Simulation summary

HSE06 gives a SrMgSe$_{2}$(10$\bar{1}$0) slab (R$\bar{3}$m, No. 166) (film 9.5 angstroms in thickness) a mean distance to the closest neighbouring atom of 2.692 angstrom, a vertical distance between the film's topmost and bottommost nuclei of 10.41 angstrom and a minimum interatomic distance of 2.451 angstrom.
mBEEF predicts that ZnGeSbP (I212121) has a V/N of 24.0 Å³ per atom.
TASK gives In$_{2}$GaP$_{2}$As (Cm, No. 8) a calculated maximum bandgap in the neighbourhood of the Fermi energy of 1.482 eV and a calculated energy gap between occupied and unoccupied states of 1.482 eV.
HISS predicts that Ta$_\text{Zr}$ (15-fold site) in Zr$_{5}$Ge$_{3}$ (P6$_{3}$/mcm, No. 193) (1 of 20 replaced) has an electronic DOS in a window of about ±0.4 eV centered on the Fermi energy of 0.396 states/eV per atom.
HSE06 predicts that the (10-10) surface of RhIn2 (P-62m) (12.8 Å film) has an electronic DOS in a window of about ±0.2 eV centered on the Fermi energy of 0.374 states/eV per atom.
rigid-ion Morse (force field) predicts that magnesium orthogermanate (P$\bar{3}$m1, No. 164) has a V/N of 11.4 Å³ per atom. When Mg2GeO4 (Fd-3m) is measured, the volume is 10.01 Å³/atom (diffraction).
r2SCAN+rVV10 gives Ru substituting for Fe in LiLa2FeO6 (R-3) (1 in 4) (remark: not the ground state) a net magnetic moment of the simulation cell (spin only) of 12 Bohr magnetons and a largest atomic spin magnetic moment of 2.459 Bohr magnetons.
PBEsol gives the (100) surface of In2AlN3 (I-4m2) (8.4 Å film) an E$_{vac}$ − E$_{VBM}$ of 5.29 eV.
rMS-RPBEl gives neutral V$_\text{C}$ (site 1 of 2) in TiTaC (R3m, No. 160) (24-atom supercell) an electronic DOS in a window of about ±0.4 eV centered on the Fermi energy of 0.626 states/eV per atom.
r2SCAN+D3(BJ) gives BeTe (R-3m) a unit-cell parameter a of 3.943 angstrom and a cell length c of 20.82 angstrom.
HSE06 gives Br$_\text{I}$ in RbSr$_{2}$O$_{6}$I (R$\bar{3}$, No. 148) (1 of 4 replaced) a calculated maximum bandgap in the neighbourhood of the Fermi energy of 3.737 eV and a calculated energy gap between occupied and unoccupied states of 3.737 eV.
PBEsol predicts that Ag substituting for Pt in Zr2Pt2AlBi (Fdd2) (1 in 8) has a ΔE$_{sub}$ of 3.05 eV.